Calculated properties

SbScSe2Te (R3m, rhombohedral); SevenNet-l3i5+D3(BJ) (machine-learned potential); cell volume per atom 26.4 Å³ per atom
AgAuO (Cmme, orthorhombic), +2.4% uniaxial strain along [100]; PBEsol; a-axis length 6.510 Å; b 7.567 Å; c 4.179 Å; D_calc 10.35 g/cm³; mean nearest-neighbour (NN) spacing 2.034 Å; shortest Au–neighbor distance in the first coordination shell 1.997 Å
BaO3Ti (Pm-3m, cubic), on the lattice of SrTiO3; PBE (remark: doubtful); hole effective mass (harmonic mean over directions) 1.133 mₑ
ClNPb2 (R-3m, rhombohedral); PBE; density of electronic states g(E) within roughly 0.2 eV on either side of the Fermi level 0.117 states/eV per atom
HfS2Se2V (P-3m1, trigonal); LDA; density of electronic states g(E) within roughly 0.2 eV on either side of the Fermi level 0.411 states/eV per atom; spin polarization P close to the Fermi level 58.18 %; highest spin moment of any atom 1.066 Bohr magnetons
hexagonal Ag2O (P-3m1, trigonal), +1.5% biaxial strain in the (0001) plane; PET-MAD-S 1.6 (machine-learned potential); cell volume per atom 14.3 Å³ per atom; vs lab value: unstrained Ag2O (Pn-3m): volume 17.50 Å³/atom (diffraction)
BaO6SrTi2 (P4/mmm, tetragonal), +2.4% biaxial strain in the (110) plane; rigid-ion Morse (force field); ΔE vs. the undeformed cell 9.336 meV atom⁻¹; average in-plane stress (tensile positive) 4.852 GPa
GeMo (P213, cubic); PBE; D_calc 8.955 g/cm³; mean nearest-neighbour (NN) spacing 2.507 Å; a-axis length 5.000 Å; average nearest-neighbor distance at the 13-coordinate Mo site 2.861 Å
O3Sb2 (P-3m1, trigonal); revTPSS (remark: doubtful: the gap is so narrow that the bands may be inverted); me* 0.21 mₑ
COY2 (R-3m, rhombohedral); MACE-MPA-0 (machine-learned potential); bulk modulus 123 GPa
Al2GaN4Sc (Cm, monoclinic); MACE-MPA-0 (machine-learned potential); bulk modulus 162 GPa
Sn4Se5S3 (Cm), +3% uniaxial strain along [001]; HSE06@PBE; computed band gap Eg 1.29 eV
O3PdSr2 (Immm, orthorhombic), +1% uniaxial strain along [001]; WC (remark: without LO-TO splitting); highest phonon wavenumber at q = 0 (without LO–TO splitting) 664 cm⁻¹
HfO8Si2Sn (Pm, monoclinic), +3% biaxial strain in the (001) plane, other dimensions held; AM05; computed minimum direct energy gap 1.748 eV
LiRu2Tl (I4/mmm, tetragonal); SevenNet-l3i5 (machine-learned potential) (remark: without LO-TO splitting); highest phonon wavenumber at q = 0 (without LO–TO splitting) 439 cm⁻¹
Cu5Ir (C2/m, monoclinic); r2SCAN; density of electronic states g(E) within roughly 0.2 eV on either side of the Fermi level 0.533 states/eV per atom
GeSb2Te4 (R3m, rhombohedral); LAK (remark: doubtful: it includes the strain energy of another functional's geometry); formation energy from the elements 0.01 eV per atom; vs lab value: GeSb2Te4 (layered tetradymite-like, R-3m): formation enthalpy -79.14 kJ/mol (298 K, silver-saturated, extrapolated from 455-505 K, EMF of galvanic cells)
cubic O3PbTi (Pm-3m, cubic); PBEsol; cell volume per atom 12.0 Å³ per atom; vs lab value: O3PbTi (P4mm): volume 12.66 Å³/atom (90 K, diffraction)
AlCdInO4 (R3m, rhombohedral), -1% uniaxial strain along [11-20]; SevenNet-0+D3(BJ) (machine-learned potential); ΔE vs. the undeformed cell 0.458 meV atom⁻¹; σ (uniaxial, tension positive) -1.170 GPa
GePdRu (P4/nmm, tetragonal); SevenNet-0 (machine-learned potential); formation energy from the elements -0.32 eV per atom
GeIrPd5Si2 (Amm2, orthorhombic), +3% biaxial strain in the (010) plane; PBE; density of electronic states g(E) within roughly 0.2 eV on either side of the Fermi level 0.367 states/eV per atom; ΔE vs. the undeformed cell 8.367 meV atom⁻¹; average in-plane stress (tensile positive) 3.492 GPa
GaN2Y (P3m1, trigonal); PBE; cell volume per atom 15.3 Å³ per atom
hexagonal Laves phase Fe2Nb, -1.5% biaxial strain in the (0001) plane; SevenNet-0 (machine-learned potential); cell volume per atom 12.8 Å³ per atom
TaNbCo4 (F-43m); PBE; cell volume per atom 12.6 Å³ per atom